Computed values

| Crystal | Symmetry | Method | Remark | Formation energy [eV/atom] | expt. |
|---|---|---|---|---|---|
| orthorhombic intermetallic NiAg | Pmma | MACE-MPA-0 (machine-learned potential) | - | 0.3 | - |
| tetragonal intermetallic ZrTiMoCo | P4mm | PET-OMat-S (machine-learned potential) | - | -0.2 | - |
| orthorhombic Ga₅InP₄Sb₂ | Pmm2 | PET-OMat-S (machine-learned potential) | - | -0.3 | - |
| trigonal CuZnScO₃ (copper zinc scandium oxide) | P3m1 | r²SCAN+D3(BJ) | - | -2.1 | - |
| tetragonal intermetallic NbCo₂Al₃ | P4/mmm | GGA-PBEsol | - | -0.5 | - |
| Al7PN2Sb4 | R3m | PET-OMAD-S (machine-learned potential) | - | -0.1 | - |
| L12 Cu3Au | Pm-3m | r²SCAN-L | - | 0.0 | formation enthalpy = -29 kJ/mol (320 K) |
| MgCd3Se3Te | Pmm2 | r2SCAN meta-GGA | - | -0.7 | - |
| Sn8Ge3C5 | Pm | SG4 | doubtful: it includes the strain energy of another functional's geometry | 0.6 | - |
| tetragonal NaCu₂VSe₄ (sodium copper vanadium selenide) | P-42m | GGA-PBEsol | - | -0.6 | - |
| tetragonal Ce₂PtRh₅B₂ (cerium platinum rhodium boride) | I4/mmm | r2SCAN meta-GGA | doubtful: it includes the strain energy of another functional's geometry | -0.8 | - |
| orthorhombic Ru₆Zn₅P (ruthenium zinc phosphide) | Immm | r2SCAN meta-GGA | - | -0.1 | - |
| monoclinic Cu₂HgSnS₂Te₂ | C2 | r2SCAN meta-GGA | - | -0.3 | - |
| Rb2InBiCl6 | R3 | r2SCAN meta-GGA | - | -1.6 | - |
| hexagonal intermetallic AuCuIn | P-6m2 | DFT-LDA | doubtful: it includes the strain energy of another functional's geometry | 0.0 | - |
| Ag4CuCl5 | R3m | vdW-DF-C09 | doubtful: it includes the strain energy of another functional's geometry | -0.5 | - |